Calculated properties

AuVO4 (P-1) was studied in r2SCAN+U, where its calculated minimum direct band gap equals 1.52 eV and its calculated energy gap including spin-orbit interaction equals 1.39 eV. Experiment gives PbS0.5Se0.5 (alloy, Fm-3m) a band gap of 0.33 eV (300 K). Within r2SCANh, Pb2SeS (R-3m) is found to have a calculated minimum direct band gap of 1.01 eV, a ρ of 7.79 g/cm^3 and an energy relative to competing phases of 4 meV atom⁻¹. Li2SiSe3 (Cc) was studied in DFT-HSE06, where its calculated minimum direct band gap equals 3.59 eV. Measurements on TiSn2O4 (P42/mbc) find a band gap of 1.5 eV (powder, surface photovoltage spectroscopy) and an optical gap of 1.5 eV (roughly, the onset of the photovoltage, at an unstated temperature, by surface photovoltage spectroscopy, on a powder). Within DFT-HSE06, TiSn2O4 (P42/mbc) is found to have a calculated minimum direct band gap of 1.95 eV and a calculated energy gap including spin-orbit interaction of 1.91 eV. In the lab, GeSe (Pnma) shows a smallest direct gap of 1.15 eV (single crystal, room-temperature absorption). Within DFT-HSE06, rhombohedral germanium selenide is found to have a calculated minimum direct band gap of 0.75 eV. Cu3ZnV4O14 (P1) was studied in r2SCAN+U, where its calculated minimum direct band gap equals 1.43 eV. silver orthosilicate (P42/n) was studied in DFT-PBEsol, where its calculated minimum direct band gap equals 1.20 eV and its calculated energy gap including spin-orbit interaction equals 0.69 eV. Ac3BiO7 (Cmcm) was studied in DFT-HSE06, where its calculated minimum direct band gap equals 2.74 eV, its ρ equals 8.81 g/cm^3 and its energy relative to competing phases equals -41 meV atom⁻¹.